Calculations on zinc-blende Si0.5Ge0.5 (110) (3.9 Å film, hydrogen-capped) with HSE06@PBE yield an E_vac − E_CBM of 2.50 eV.
With PBE+D3(BJ), we obtain for a sheet of In2SeS (R3m) (4 layers) (remark: doubtful) an E_vac − E_CBM of 5.20 eV.
Calculations on the (11-20) surface of PbSnSe2 (R-3m) (13.0 Å film) with HSE06 yield an E_vac − E_CBM of 3.58 eV.
With LDA, we obtain for a 2D slab of orthorhombic germanium monosulfide (#62) (3 layers) an E_vac − E_CBM of 3.78 eV. Experimentally, GeS (Pnma) has an electron affinity of 4.11 eV (photoemission ionisation energy minus band gap).
With rev-vdW-DF2, we obtain for chalcopyrite silver gallium sulfide (110) (#122) (8.2 Å film) an E_vac − E_CBM of 4.62 eV.
Calculations on AlBN2 (11-20) (#160) (7.2 Å film) with PBEsol yield an E_vac − E_CBM of 3.16 eV.
Calculations on the (001) surface plane of zinc metastannate (ZnSnO3) (#12) (7.6 Å film) with r2SCAN yield an E_vac − E_CBM of 5.91 eV.
With PBEsol, we obtain for ordered In0.8Al0.2As (100) (#119) (8.5 Å film) an E_vac − E_CBM of 4.03 eV.
With PBE, we obtain for the (11-20) surface of MgScAlO4 (R3m) (8.2 Å film) an E_vac − E_CBM of 2.05 eV.
With revPBE+D3(BJ), we obtain for the (110) surface of InN (F-43m) (8.8 Å film) an E_vac − E_CBM of 4.55 eV. When InN (P63mc) is measured, the electron affinity is 5.8 eV (approximate).
With PBEsol, we obtain for the (11-20) surface of InGaPAs (P3m1) (6.2 Å film) an E_vac − E_CBM of 4.39 eV.
With PBE, we obtain for TiKSe2 (11-20) (#160) (7.5 Å film) an E_vac − E_CBM of 2.24 eV.